Simulation summary

| Formula | Symmetry | Case | Method | Remark | Calculated energy gap [eV] | measured |
|---|---|---|---|---|---|---|
| ordered Sc0.5In0.5N | No. 160 | +0.75% uniaxial strain parallel to [0001] | vdW-DF-cx | - | 1.30 | - |
| HfTiPd | No. 129 | at the lattice parameters of HfTiCu | vdW-DF-cx | - | 0.00 | - |
| La3AsP | No. 12 | - | HSE06 | - | 0.00 | - |
| ZrS2 | No. 186 | ε = +3.6% along [0001], all other strain components zero | DD-r²SCANH | doubtful: the step to a band edge, which was taken from another method's bands, may not hold here | 2.08 | unstrained ZrS2 (P-3m1): band gap = 1.82 eV |
| Rh2PdAl3 | No. 123 | - | HSE06 | - | 0.00 | - |
| AgSc2AsSe2 | No. 119 | +1% uniaxial strain parallel to [100] | PBEsol | - | 0.93 | - |
| InGa5NPBi4 | No. 25 | - | SG4 | - | 0.00 | - |
| ZrSi2CGe2 | Imm2 | +3% biaxial strain in the (100) plane, other dimensions held | v2-sregTM | - | 0.00 | - |
| NbCuNi6 | No. 65 | -3% (001) biaxial strain | HSE12 | - | 0.00 | - |
| Bi2WO6 | No. 41 | pressurized to 2 GPa | r2SCAN | doubtful: two programs disagree under PBEsol | 2.36 | - |
| delta-MoN | No. 186 | - | HSE06 | - | 0.00 | band gap = 0 eV (a metal, no gap) |
| ScTiAu4Al2 | P4/mmm | - | PBEsol | - | 0.00 | - |